Calculated properties

At the WC level, the (100) face of ordered PbS0.2Se0.4Te0.4 (space group Immm) (8.8 Å film) shows an electron affinity of 3.7 eV.
At the HISS level, the (11-20) surface of CsAgTeCl6 (space group P312) (10.4 Å film) shows an electron affinity of 4.2 eV.
At the DFT-HSE06 level, the (001) face of monoclinic CsSnCl3 (15.3 Å film) shows an electron affinity of 2.7 eV. Experimentally, CsSnCl3 (Pm-3m) has an electron affinity of 3.47 eV (film, IPES aligned with DFT DOS).
According to OFR2, the (110) surface of TiO2-II (space group Pbcn) (10.5 Å film) has an electron affinity of 4.3 eV. In the lab, TiO2 (phase not stated) shows an electron affinity of 4.8 eV (single crystal, (110) face, derived from measured work function minus bulk Fermi level depth, UPS and conductivity).
According to PBEsol+D3, the (100) face of Rb4OBr2 (space group I4/mmm) (13.5 Å film) has an electron affinity of 1.2 eV.
According to DFT-HSE06, the (100) face of Zr2PdSe6 (space group C2/m) (9.9 Å film) (remark: doubtful: this k-mesh is coarse for a metal) has an electron affinity of 5.0 eV.
At the r2SCAN+D3(BJ)-ATM level, the (001) face of GaVO4 (space group C2/m) (12.4 Å film) shows an electron affinity of 4.8 eV.
At the r2SCAN+D3(BJ) level, the (110) face of Li2CaBr4 (space group C2/m) (8.1 Å film) shows an electron affinity of 2.2 eV.
According to WC, the (010) surface of SrLaCuTe3 (space group P21/m) (8.7 Å film) has an electron affinity of 3.2 eV.
According to DFT-HSE06, the (001) face of FrCdI3 (space group C2/m) (12.2 Å film) has an electron affinity of 2.5 eV.
According to DFT-r2SCAN, a sheet of HfSSe (space group C2/c) (1 layer) has an electron affinity of 5.0 eV.
According to r2SCAN+D3(BJ)-ATM, the (100) face of alpha-V2O5 (7.1 Å film) has an electron affinity of 5.7 eV. Experiment gives V2O5 (Pmmn) an electron affinity of 6.46 eV.
According to PBE0@PBE, the (100) surface of BaSrZr2O6 (space group I-42m) (8.7 Å film) has an electron affinity of 1.3 eV.
According to DFT-HSE06, the (10-10) face of KCuCl2 (space group R-3m) (9.8 Å film) has an electron affinity of 2.9 eV.
At the HSE06+D3 level, a sheet of Ga2TeSe (space group P63mc) (3 layers) (remark: doubtful) shows an electron affinity of 4.5 eV.
According to DFT-r2SCAN, the (010) face of KCl2 (space group C2/m) (10.8 Å film) has an electron affinity of 3.9 eV.
At the TM level, the (11-20) surface of ZrTi2Pt3Si3 (space group P3m1) (8.4 Å film) shows an electron affinity of 3.9 eV.
According to DFT-PBEsol, the (11-20) face of MgY2GeO6 (space group R-3) (10.8 Å film) has an electron affinity of 2.9 eV.
At the HSE12s level, the (11-20) face of ordered LiBa0.5Sr0.5Bi (space group P-3m1) (7.4 Å film) shows an electron affinity of 2.9 eV.
At the DFT-PBEsol level, the (11-20) surface of Tl3AsSe3 (space group R3m) (4.9 Å film) shows an electron affinity of 2.8 eV.
According to DFT-PBEsol, the (010) surface of YHOS (space group P21/m) (7.7 Å film) has an electron affinity of 2.2 eV.
At the DFT-r2SCAN level, the (11-20) surface of GaBAs2 (space group P3m1) (11.0 Å film) shows an electron affinity of 4.2 eV.
According to DFT-PBEsol, the (010) surface of CsMgTlTe2 (space group C2/m) (4.7 Å film) has an electron affinity of 1.8 eV.
According to DFT-r2SCAN, the (11-20) face of NaBeSb (space group P6_3/mmc) (6.2 Å film) has an electron affinity of 3.4 eV.